formula	symmetry	functional	result	experiment
Ta₂MnSe₂S₄	No. 9	r²SCAN+rVV10	log moment slope with log volume 0.53; hydrostatic bulk modulus 36.6 GPa	-
Al₂MnLi₃O₆	No. 2	hybrid DFT (HSE06)	theoretical band gap 3.62 eV	-
MnTe	No. 216	DFT (r2SCAN)	Neel temperature 72 K; mean field temperature 185 K; Curie Weiss temperature -523 K; magnon bandwidth 28 meV; fastest magnon speed 13 km/s	Néel temperature = 60 K (zincblende, approximate, thick layer); MnTe (phase not stated): Curie-Weiss temperature = -690 K (hexagonal layer magnetic ion lattice)
MnZnP₂O₇	No. 14	r²SCAN+U	mean Bader charge (Zn) 1.46 e; mean Bader charge (Mn) 1.62 e; mean Bader charge (P) 3.89 e; mean Bader charge (O) -1.55 e	-
CoCr3Te8	C2/m	r²SCAN+rVV10	net moment 0.00 μB/atom	-
SnMg	No. 12	DFT (r2SCAN)	colour CIELAB (L*) 85; colour CIELAB (a*) 0.00; colour CIELAB (b*) -5; colour CIELAB (C*) 5	-
HgCuAgF₆	No. 102	DFT (r2SCAN)	nearest neighbours (Cu–F) 1.91 Å; nearest neighbours (Hg–F) 2.24 Å; nearest neighbours (Ag–F) 2.25 Å	-
V₆O₁₃	No. 8	r²SCAN+U	elastic constant (C44) 62.7 GPa; elastic constant (C55) 64.9 GPa; elastic constant (C66) 52.0 GPa; elastic constant (C15) 0.8 GPa; elastic constant (C25) -1.0 GPa; elastic constant (C35) 9.3 GPa	-
GaSc₄SiC₂	No. 187	DFT (r2SCAN)	energy of formation -0.63 eV/atom	-
CrCaO₄	No. 63	DFT (r2SCAN)	gap slope with pressure 9.5 meV/GPa; theoretical gap slope with log volume -0.39 eV; theoretical least direct gap slope with log volume -0.61 eV; hydrostatic bulk modulus 40.5 GPa	CrCaO4 (I41/amd): bulk modulus = 103.7 GPa (powder, energy-dispersive X-ray diffraction in a diamond anvil cell)
MgAgKS₂	No. 13	hybrid DFT (HSE06)	theoretical band gap 3.18 eV	-
Ba3CaRu2O9	P63/mmc	DFT (r2SCAN)	mean spins with what they induce (Ru) 2.76 μB	-